NaCl-type ScC by r2SCAN → mass density 3.69 g/cm3, decomposition energy ΔEd (compound minus competing phases) 345 meV/atom, cohesion energy 6.07 eV per atom, total density of states (TDOS) at EF 0.68 per eV per atom [measured: density 3.59 g/cm³]
PrRhS3 [Cmcm] by r2SCAN (remark: 4f moments left out) → magnetic moment per atom 0.00 μB/atom
Ni15Zn12Al2As2 [P2/m] by r2SCAN → mass density 8.36 g/cm3, decomposition energy ΔEd (compound minus competing phases) 37 meV/atom, cohesion energy 3.51 eV per atom, total density of states (TDOS) at EF 0.49 per eV per atom
Li-Th-Cu compound LiThCu4 [F-43m], (111) facet by r2SCAN (remark: on the Cu side of (111), C next to Th, H to Cu and Th) → energy barrier for dissociating gaseous CH4 on the surface (r²SCAN) 0.60 eV, r²SCAN barrier height ΔE‡ for dissociating adsorbed CH4 0.78 eV, transition-state energy ETS for dissociative adsorption of CH4 (r²SCAN) 0.60 eV
potassium tantalum ruthenium selenide (KTa5Ru4Se2) [P4/mmm] by r2SCAN+rVV10 (remark: the magnetic order is undecided) → magnetic moment per atom 0.02 μB/atom
Li-Rh-Cd-Sn compound LiRhCdSn [F-43m], (111) facet by r2SCAN (remark: on the Cd side of (111), next to Rh) → final-state energy for H2 dissociation onto adjacent sites (r2SCAN) -0.47 eV
LiLa3GeS7 [P6_3] by r2SCAN+rVV10 → rigidity modulus 35 GPa, E 90 GPa
L21 Fe2TaGa by r2SCAN+rVV10 → mass density 12.05 g/cm3, decomposition energy ΔEd (compound minus competing phases) 53 meV/atom, cohesion energy 5.47 eV per atom
K6PdPt(HSO3)2(SO3)2Cl4 [P1] by an optimally tuned hybrid (PBE-based) → tuned short-range exact-exchange admixture 31.5 %, WF spread Ω for the orbital used to tune the hybrid 2.31 Å²
Sc2VO5 [Cmc21] by r2SCAN+rVV10 → mass density 3.75 g/cm3, decomposition energy ΔEd (compound minus competing phases) 66 meV/atom, cohesion energy 6.84 eV per atom
BaBiO2Cl [Cmcm] by r2SCAN → bulk elastic modulus 42 GPa
Hf-Hg compound HfHg [P4/nmm] by r2SCAN → mass density 14.69 g/cm3, decomposition energy ΔEd (compound minus competing phases) 42 meV/atom, cohesion energy 3.50 eV per atom, total density of states (TDOS) at EF 0.69 per eV per atom
NbSi2N4 [P-6m2] by r2SCAN → highest magnetic moment on any atom 0.37 μ_B, Js 0.00 T, energy of the lowest non-ferromagnetic order relative to the ferromagnetic state -5 meV per magnetic atom
W-Ru-Ir compound WRu2Ir [P4/mmm], (111) facet by r2SCAN → surface energy σ 2.80 J/m²
ordered AcGa0.5Al0.5O3 [Fm-3m] by PBEsol → weighted surface energy of the Wulff shape 1.40 J/m², flatness of the equilibrium crystal habit 1, particle elongation (Gibbs–Wulff construction) 1, sphericity of the equilibrium crystal shape 0.97, 5 nm particle formation energy -2.947 eV per atom
TlSmS2 [R-3m], (0001) surface by r2SCAN+rVV10 → surface energy σ 0.32 J/m²
Sc3AsSe [P4/nmm] by r2SCAN (remark: the magnetic order is undecided) → highest magnetic moment on any atom 0.31 μ_B, Js 0.05 T, magnitude of the spin polarization at the Fermi level 15 %, energy of the lowest non-ferromagnetic order relative to the ferromagnetic state 1 meV per magnetic atom
titanium tantalum germanide (TiTaGe4) [F222] by r2SCAN → calculated VBM–CBM gap 0.00 eV
MgZr4Pt4Au2Pb4Sn [I-4] by r2SCAN+rVV10 → formation energy per atom -0.65 eV per atom
K7La5H2O10 [P-3m1] by r2SCAN → magnetic moment per atom 0.00 μB/atom
half-Heusler MgCuBi by r2SCAN → mass density 7.66 g/cm3, cohesion energy 2.78 eV per atom, total density of states (TDOS) at EF 0.15 per eV per atom
lithium holmium nickel germanide (Li4Ho5Ni4Ge6) [P4/mbm] by r2SCAN → mass density 7.65 g/cm3, decomposition energy ΔEd (compound minus competing phases) 151 meV/atom, total density of states (TDOS) at EF 0.59 per eV per atom
hafnium tin sulfide (HfSnS3) [Pnma] by HSE06 → calculated Eg^dir 1.67 eV
hafnium tin carbide (Hf6Sn3C4) [P-6m2] by r2SCAN → atomic volume 16.6 Å³ per atom
Cs2Ru8Ir4Al7Ge3Si2 [P4mm] by r2SCAN+rVV10 → mass density 8.47 g/cm3, decomposition energy ΔEd (compound minus competing phases) 165 meV/atom, cohesion energy 5.68 eV per atom, total density of states (TDOS) at EF 0.58 per eV per atom
Ta2Co2GaSb [Pmc21] by r2SCAN+rVV10 (remark: the magnetic order is undecided) → magnetic moment per atom 0.32 μB/atom
ordered K0.5Na0.5GaO2 [C222_1] by HSE06 → magnetic moment per atom 0.00 μB/atom
CaY8PtTe8 [R-3] by r2SCAN+rVV10 → magnetic moment per atom 0.00 μB/atom
lanthanum silicide (La5Si4) [P6/mmm], compare: mixture by RPBE → V0 (RPBE) 27.58 Å³ per atom, energy of formation E_f at the RPBE level -0.664 eV per atom, maximum atomic moment m_max at the RPBE level 0.00 μ_B [measured: La5Si4 (P41212): volume 27.78 Å³/atom (diffraction)]
sodium calcium carbide (NaCaC3) [I2_13] by a learned potential, on a structure that the potential relaxed and DFT didn't → volume after relaxation with a machine-learning interatomic potential instead of DFT 15.47 Å³ per atom, energy of formation ΔEf from a machine-learned interatomic potential at the geometry optimized with that potential rather than DFT -0.004 eV per atom, energy relative to competing phases from a machine-learning potential, on a geometry optimized with the potential but not with DFT 115 meV/atom
MnN [Cm], (010) surface by r2SCAN (remark: on (010), O next to Mn, H to N) → final-state energy for H2O dissociation onto adjacent sites (r2SCAN) -0.21 eV
lanthanum beryllium oxide (La2BeO4) [Pnma] by r2SCAN → EST(h⁺) 0.63 eV, self-trapped hole level depth 1.71 eV